Computed values

| Compound | Symmetry | expt. | Method | Remark | Cell volume per atom [Å³ per atom] |
|---|---|---|---|---|---|
| Fe13Co2Ir | P4/mmm, tetragonal | - | hybrid DFT (HSE06) | - | 12.4 |
| SnHgSe2 | R3m, rhombohedral | - | r²SCAN+D3(BJ) | - | 30.1 |
| CdZn2O3 | Fmmm, orthorhombic | - | MACE-MPA-0 (machine-learned potential) | - | 11.5 |
| Rh3Co3Ru2 | P2/m | - | DFT-PBEsol | - | 12.3 |
| monoclinic lead selenate | - | volume 14.95 Å³/atom (diffraction) | MACE-MPA-0 (machine-learned potential) | - | 16.1 |
| Ge3Te4 | R-3m | - | BEEF-vdW | - | 29.6 |
| PtNiS4 | P-1, triclinic | - | r²SCAN+D3(BJ) | - | 17.0 |
| Sr6CuAg5Zn6 | P-62m, hexagonal | - | r²SCAN+D3(BJ) | - | 23.6 |
| RuAl12 | Im-3 | - | DFT-PBEsol | - | 16.0 |
| Sc2CoRh3Sn2 | Fmmm, orthorhombic | - | DFT (r2SCAN) | - | 16.1 |
| CoPdZrSi2 | F222, orthorhombic | - | DFT (r2SCAN) | - | 14.5 |
| TiS3 (titanium trisulfide) | Cmcm, orthorhombic | TiS3 (P21/m): volume 18.12 Å³/atom (293 K, diffraction) | MACE-MPA-0+D3(BJ) (machine-learned potential) | - | 18.2 |
| Na2Te2O7 | Imma | - | DFT (r2SCAN) | - | 12.4 |
| Hg3Mg6Se4S2Te3 | Cm, monoclinic | - | PET-OMat-S (machine-learned potential) | - | 29.3 |
| MgCd2STe2 | Cm, monoclinic | - | DFT (r2SCAN) | - | 31.0 |
| ScInO3 | R-3, rhombohedral | - | AM05 | - | 13.3 |
| Co4NiAg3 | Cmmm, orthorhombic | - | DFT-PBEsol | - | 12.8 |
| Bi6Sb3AsSe4 | P1, triclinic | - | PET-MAD-S 1.6 (machine-learned potential) | - | 31.8 |
| B4AlP3As2 | Imm2 | - | DFT (r2SCAN) | - | 14.1 |
| InBi | P4/nmm | volume 29.88 Å³/atom (diffraction) | DFT-PBEsol | - | 29.3 |
| CuTi2Si2 | C2/m, monoclinic | - | PET-OMat-S (machine-learned potential) | - | 14.4 |
| Be2AlGaSi2N6 | P1, triclinic | - | SevenNet-l3i5 (machine-learned potential) | - | 9.3 |
| Ba6CaMg | I4/mmm, tetragonal | - | DFT (r2SCAN) | doubtful: it relaxed to a cell whose proportions differ from the given one's by over 8% | 57.4 |
| Ca2AuCu4As3 | P-4m2, tetragonal | - | SevenNet-0 (machine-learned potential) | - | 18.0 |